First-principles data

With r²SCAN+SOC, we obtain for L12-ordered Fe3Pt a computed band gap of 0.00 eV.
Calculations on Na2TiFCl4 (P4/mmm) with r²SCAN yield a largest on-site spin moment of 0.871 μB.
Calculations on 6H-ZnS with PBEsol yield a static εr of 9.0. Experiment gives ZnS (F-43m) a static permittivity of 8.9 (300 K, oscillator fit to infrared reflectivity).
With SevenNet-l3i5 (machine-learned potential), we obtain for Mo2Ga2C (P6_3/mmc) (-1.6% [0001] uniaxial strain) an elastic strain energy of 2.213 meV atom⁻¹ and an axial stress under uniaxial loading (tensile positive) of -3.046 GPa.